Simulation summary

SiO2 (space group P6222), +4.5% uniaxial strain along [1-100], other dimensions held
functional: DFT-HSE06
calculated smallest direct gap: 7.307 eV
lab value: unstrained SiO2 (P42/mnm): optical gap = 8.75 eV (single crystal, 290 K, optical absorption threshold)

AgYOS (space group #25)
functional: DFT-PBEsol
calculated smallest direct gap: 1.054 eV